vdW-DF2 predicts that SnPbGe2 (space group R3m) (remark: without LO-TO splitting) has a highest zone-center phonon frequency of 172 cm⁻¹.
DFT (PBEsol) gives C15 ScNi2 (+1.8% shear deformation between [110] and [001]) a mean distance to the nearest neighbour of 2.532 Å, a shortest distance from Sc to its first shell of neighbours of 2.802 Å and a longest distance from Sc to its first shell of neighbours of 2.963 Å.
EAM (force field) gives FePtNi2 (space group Pmmm, No. 47) (remark: without LO-TO splitting) a highest zone-center phonon frequency of 295 cm⁻¹.
DFT-LDA predicts that Ga4PAs3 (space group Amm2, No. 38) has a theoretical band gap of 0.7 eV. Experiment gives Ga4PAs3 (alloy, F-43m) a band gap of 1.72 eV (film, photoluminescence).
GFN1-xTB (tight binding) predicts that Al4As3Sb (space group R3m) (+3.6% biaxial strain in the (10-10) plane) has an energy relative to the unstrained cell of 17.76 meV/atom and a mean in-plane stress, positive in tension of 3.402 GPa.
PET-OMat-S (machine-learned potential) gives CaTlGaN2 (space group Cm, No. 8) a volume of 16 Å³ per atom.
DFT (PBE) predicts that fcc Fe (space group Fm-3m) (remark: not the ground state) has a mean distance to the nearest neighbour of 2.460 Å, a lattice constant a of 3.479 Å and a mean distance from the Fe site to its 12 nearest neighbours of 2.460 Å. As measured, it has a = 3.64 Å (γ (fcc), high-temperature phase).
PBE+U gives K3Na3CoO4 (space group P63mc, No. 186) a net magnetic moment of 0.3 μB per atom.
DFT (PBE) predicts that Ba2FeTaO6 (space group P4/mmm) (-1% biaxial strain in the (001) plane) (remark: not the ground state) has a volume of 14 Å³ per atom.
GFN1-xTB (tight binding) gives Ti9Nb (space group P-6m2, No. 187) (+3% [0001] uniaxial strain, lateral dimensions fixed) an energy relative to the unstrained cell of 11.90 meV/atom and a uniaxial stress, positive in tension of 6.368 GPa.
DFT (PBEsol) gives Ca3BaO (space group Pm-3m, No. 221) a lowest optical phonon at the zone centre (negative if imaginary) of -174.9 cm⁻¹.
PET-OMat-S (machine-learned potential) gives Ba2AgAuP2 (space group P-6m2, No. 187) a lowest optical phonon at the zone centre (negative if imaginary) of 57.29 cm⁻¹.